DFT results

Formula	Space group	System	Method	Remark	Result	measured
MgCu2SnSe4	Pmn21	-	HISS+SOC	-	computed direct gap E_g,dir 1.390 eV	-
RhTeBr	P3m1	atomically thin sheet, 1L nanosheet	LDA+SOC	-	computed direct gap E_g,dir 1.547 eV	-
LaI3	Cmcm	atomically thin sheet, thickness of 2 layers	DFT-LDA	-	computed direct gap E_g,dir 1.925 eV	-
Li2BaAs2	I4/mmm	(100) surface, 13.5 Å slab	TM	-	computed direct gap E_g,dir 0.500 eV	-
Mo2STe3	C2/m	sheet, 3 layers	GW (G₀W₀@PBEsol)	-	computed direct gap E_g,dir 1.305 eV	-
KZnP	-	(11-20) slab, around 10 Å in thickness, indices relative to the ordered structure's axes, outermost K exchanged for Cs	SCAN+rVV10	-	computed direct gap E_g,dir 1.488 eV	-
ZrS2I2	P-1	atomically thin sheet, thickness of 3 layers	rVV10	-	computed direct gap E_g,dir 1.211 eV	-
HfZr2S3Se3	Cm	-	HSE06+D3(BJ)	-	computed direct gap E_g,dir 1.627 eV	-
BiSb2GaSe6	Cm	-	HSE06 hybrid DFT	-	computed direct gap E_g,dir 1.072 eV	-
TlTaSe3	Pnma	-	HSE12	-	computed direct gap E_g,dir 1.167 eV	-
double perovskite La2ZnTiO6	-	(010) surface, 11.2 Å slab	HSE12s	-	computed direct gap E_g,dir 5.076 eV	bulk La2ZnTiO6 (P21/c): band gap 3.9 eV (powder, diffuse reflectance)
Hf2Pt3S7Se3	Cm	atomically thin sheet, thickness of 2 layers	r²SCAN+D3(BJ)	-	computed direct gap E_g,dir 1.017 eV	-
Sc2Bi2Sb2Te9	Cm	atomically thin sheet, 1L nanosheet	HSE03	-	computed direct gap E_g,dir 1.426 eV	-
BaCa3Ge2	Pmc21	(010) surface, 9.0 Å slab	HSE06 hybrid DFT	-	computed direct gap E_g,dir 0.524 eV	-
Hf3S2SeTe3	P31m	-	r²SCAN+rVV10	doubtful: the gap is so narrow that the bands may be crossed or inverted	computed direct gap E_g,dir 0.878 eV	-
CaLaPTe	R3m	-	HSE06 hybrid DFT	-	computed direct gap E_g,dir 2.069 eV; directional harmonic mean hole mass ⟨1/m_h*⟩⁻¹ 0.358 m_e	-
SnPtS2Se2	Cm	atomically thin sheet, thickness of 4 layers	rVV10	doubtful: the gap is so narrow that the bands may be crossed or inverted	computed direct gap E_g,dir 0.357 eV	-
InGa3PAs3	P1	(010) surface, 4.0 Å slab	r²SCAN+D3(BJ)-ATM	-	computed direct gap E_g,dir 2.167 eV	-
CsGaBiH	P3m1	(11-20) surface, 6.8 Å film	DFT (PBEsol)	-	computed direct gap E_g,dir 1.147 eV	-
TlF	-	(010) slab, approximately 9 Å thick	GW (G₀W₀@r²SCAN)	-	computed direct gap E_g,dir 5.909 eV	-
CdZn3O4	I-42m	(100) surface, 4.7 Å slab	HSEsol	-	computed direct gap E_g,dir 1.140 eV	CdZn3O4 (alloy, P63mc): band gap 2.46 eV (film, near-band-edge luminescence)
ScCuSnS3	Cmc21	(110) surface, 3.6 Å film	HSE06 hybrid DFT	-	computed direct gap E_g,dir 2.630 eV	-
CsGeSbBr6	P312	-	HSE06 hybrid DFT	-	computed direct gap E_g,dir 3.521 eV	-
Na3Ca2BiO6	Fddd	(001) surface, 14.9 Å slab	HSE06 hybrid DFT	-	computed direct gap E_g,dir 3.139 eV	-
ZrSn2SSe5	Cm	atomically thin sheet, thickness of 2 layers	HSE12s	-	computed direct gap E_g,dir 1.449 eV	-
K3NbSe2Te2	Fmm2	(110) surface, 20.2 Å film	HSE06 hybrid DFT	-	computed direct gap E_g,dir 2.074 eV	-
La2OS2	Cmc21	(010) surface, 22.9 Å film	HSE06 hybrid DFT	-	computed direct gap E_g,dir 2.999 eV	-
Li2SeI6	R-3	atomically thin sheet, 1L nanosheet	HISS+SOC	-	computed direct gap E_g,dir 2.539 eV	-
K2CdGeSe4	I-42m	(001) surface, 6.8 Å slab	DFT (PBEsol)	-	computed direct gap E_g,dir 0.211 eV	-
BaAs2Te2Se6	P-1	(110) surface, 8.6 Å film	DFT (PBEsol)	-	computed direct gap E_g,dir 0.920 eV	-
Sn2PtS6	R-3	atomically thin sheet, thickness of 2 layers	HSE06+D3	-	computed direct gap E_g,dir 2.840 eV	-
LaYO2Te	I4mm	(100) surface, 8.0 Å slab	TASK	doubtful	computed direct gap E_g,dir 2.322 eV	-